DFT results

At the SevenNet-0 (machine-learned potential) level, SrTe₃ (P4̄2₁m, #113) (0.5 GPa) (remark: doubtful) shows an atomic volume of 33.1 Å³/atom.
Experiment gives C17H10FN3O2 (P-1) at ambient pressure a volume of 10.26 Å³/atom (293 K, diffraction). At the rVV10 level, C₁₇H₁₀FN₃O₂ (P1̄, #2) (1.5 GPa) shows an atomic volume of 8.9 Å³/atom.
At the r²SCAN level, Zn₄SSe₃ (Amm2, #38) (-1.5% [010] uniaxial strain) shows an atomic volume of 21.8 Å³/atom.
At the PET-MAD-S 1.6 (machine-learned potential) level, InSbF₆ (C2/m, #12) (+3% [100] uniaxial strain) shows an atomic volume of 17.7 Å³/atom.
According to r²SCAN, Ba₄AgAuO₆ (Cmcm, #63) (20 GPa) has an atomic volume of 15.3 Å³/atom.
At the vdW-DF level, Pb₅HgS₃Te₃ (P3m1, #156) shows an atomic volume of 32.7 Å³/atom.
Measurements on unstrained SiS2 (I-42d) find a volume of 21.34 Å³/atom (diffraction). According to r2SCAN+D3(BJ), HP1-silicon(IV) sulfide (-1.2% [001] uniaxial strain) has an atomic volume of 22.6 Å³/atom.
At the r²SCAN level, ZnSn₂Se₃ (Immm, #71) shows an atomic volume of 24.5 Å³/atom.
According to PBEsol, AlTiPt6 (P4/mmm) has an atomic volume of 14.7 Å³/atom.
At the SevenNet-l3i5 (machine-learned potential) level, Cd3MnTe4 (R3m) shows an atomic volume of 35.2 Å³/atom.
Measurements on MnS2 (Pa-3) find a volume of 18.76 Å³/atom (diffraction). At the LDA level, manganese disulphide (P6₃mc, #186) shows an atomic volume of 15.4 Å³/atom.
According to r2SCAN+D3(BJ), α-elemental nitrogen (Pa3̄, #205) (0.5 GPa) (remark: doubtful: the pseudopotential, basis or grid may have caused an error) has an atomic volume of 18.1 Å³/atom.